DFT (PBEsol) run on AsNiV in #189 (remark: without LO-TO splitting) finished: highest zone-center phonon = 313 cm⁻¹
vdW-DF3-opt2 run on AgHTe in P21/m, on the lattice of NaHTe (remark: without LO-TO splitting) finished: highest zone-center phonon = 1787 cm⁻¹
r2SCAN meta-GGA run on alpha-divanadium pentoxide, [010], [100] shear strain component = +1.5% (remark: without LO-TO splitting) finished: highest zone-center phonon = 1054 cm⁻¹; vs experiment: unstrained V2O5 (Pmmn): highest zone-centre phonon 992 cm⁻¹ (Raman spectroscopy)
DFT (PBEsol) run on ordered In₀.₅Al₀.₅P in #115, under an applied pressure of 2 GPa (remark: without LO-TO splitting) finished: highest zone-center phonon = 433 cm⁻¹
HSE06 hybrid DFT run on thallous hexafluorophosphate in #148 (remark: without LO-TO splitting) finished: highest zone-center phonon = 824 cm⁻¹
DFT-LDA run on Al5P2AsN2 in I-4m2, at 6 GPa (remark: without LO-TO splitting) finished: highest zone-center phonon = 670 cm⁻¹
PBE0-1/3 run on ordered Si₀.₅Ge₀.₅ in #186 (remark: without LO-TO splitting) finished: highest zone-center phonon = 432 cm⁻¹; vs experiment: Si0.5Ge0.5 (diamond-type random alloy, Fd-3m): highest zone-centre phonon 490 cm⁻¹ (film, 300 K, Raman scattering)
PET-MAD-S 1.6+D3(BJ) (machine-learned potential) run on BaBeCaSb₂ in #36, under an applied pressure of 0.5 GPa (remark: without LO-TO splitting) finished: highest zone-center phonon = 383 cm⁻¹